CsK2Co2F9 [P6_3/mmc, hexagonal] | PBE+U | net magnetization 0.57 μB per atom
TaNb3 [Pm-3n, cubic] | DFT-PBEsol (remark: doubtful) | near-Fermi-level density of states (DOS, window half-width ≈ 0.2 eV) 1.308 states/eV per atom
Li8VO6 [R-3, rhombohedral] | DFT-PBEsol | largest atomic spin magnetic moment 0.822 μ_B
InTe [Fm-3m, cubic], at 4.5 GPa | PBE+D3 | near-Fermi-level density of states (DOS, window half-width ≈ 0.2 eV) 0.426 states/eV per atom
Pb5Ge3O8 [Cm, monoclinic] | rev-vdW-DF2 | ΔE_f -1.19 eV per atom
WMoS2Se2 [Cm], +2.4% shear strain between [010] and [001] | PBE+D3(BJ) | average nearest-neighbor distance ⟨d_NN⟩ 2.439 Å | d_min(S–first shell) 2.398 Å | largest S–ligand distance in the first coordination shell 2.417 Å
ScYAl2O6 [P4/mmm] | DFT-PBE | volumetric mass density 4.730 g/cm³ | average nearest-neighbor distance ⟨d_NN⟩ 1.991 Å | unit-cell edge length a 5.204 Å | cell length c 3.679 Å | mean distance between the scandium site and the 12 closest atoms 2.594 Å
GeSi3 [Pmn2_1, orthorhombic], -0.75% biaxial strain in the (001) plane | DFT (LDA) (remark: without LO-TO splitting) | highest optical phonon frequency at Γ 510 1/cm; vs lab value: Si0.75Ge0.25 (diamond-type random alloy, Fd-3m): highest zone-centre phonon = 502 cm⁻¹ (film, 300 K, Raman scattering)
Pb2HfTiO6 [P4/mmm, tetragonal], at 9 GPa | mBJ (remark: doubtful) | CBM effective mass 0.93 m₀
AgAuSn6Bi2 [P2] | PET-OMat-S (machine-learned potential) | ΔE_f 0.01 eV per atom
TaTe4 [P4/mcc, tetragonal], -2.4% biaxial strain in the (001) plane | DFT-PBEsol (remark: doubtful) | E(ε) − E(0) 11.89 meV atom⁻¹
L11 PtCu [R-3m, rhombohedral], +1% biaxial strain in the (0001) plane, other dimensions held | DFT-r2SCAN | average band velocity magnitude at E_F 7.794 10⁵ m/s | E(ε) − E(0) 3.743 meV atom⁻¹ | half-trace of the in-plane stress tensor (compression negative) 4.781 GPa
GaAs [P6_3/mmc, hexagonal] | GFN1-xTB (tight binding) | B_0 65 GPa; vs lab value: GaAs (F-43m): bulk modulus = 74.8 GPa
MoSeTe, 2D sheet, +1% biaxial strain in its plane | DFT-HSE06 (remark: doubtful) | VBM depth below vacuum 5.96 eV
InI, 2D sheet | revPBE | calculated band-gap energy 2.38 eV
KLiMn3O6 [C2] | DFT-PBEsol (remark: doubtful: the run may have ended in a false, metastable or unconverged electronic or spin state) | d_min(O–first shell) 1.878 Å | largest O–ligand distance in the first coordination shell 2.101 Å
Pb3Zr2TiO9 [Pm, monoclinic], +1.6% biaxial strain in the (010) plane | DFT-r2SCAN | unit-cell edge length a 4.311 Å | lattice constant b 4.026 Å | cell length c 12.42 Å | volumetric mass density 7.675 g/cm³ | average nearest-neighbor distance ⟨d_NN⟩ 2.052 Å | d_min(Zr–first shell) 1.992 Å
Ga3AsBi2 [P3m1], on the lattice of Ga3AsSb2 | DFT-PBEsol | average nearest-neighbor distance ⟨d_NN⟩ 2.537 Å | mean distance between the bismuth site and the 4 closest atoms 2.638 Å
MoReS4, sheet | PET-OMAD-S (machine-learned potential) | lowest Γ-point phonon frequency excluding acoustic modes (imaginary reported as negative) 106.9 1/cm
Pd3Zn3SnGe [Pm] | DFT-PBEsol | d_min(Ge–first shell) 2.649 Å | largest Ge–ligand distance in the first coordination shell 3.000 Å
TiTaCN [R3m, rhombohedral] | rev-vdW-DF2 | calculated band-gap energy 0.00 eV
Mo6SbTe8 [R-3] | DFT-PBEsol | ΔE_f -0.17 eV per atom
YScInN3 [C2/m, monoclinic], at 12 GPa | DFT-r2SCAN | CBM effective mass 0.42 m₀
ScInGa2N4 [R3m, rhombohedral] | optB88-vdW (remark: doubtful: it includes the strain energy of another functional's geometry) | ΔE_f -0.68 eV per atom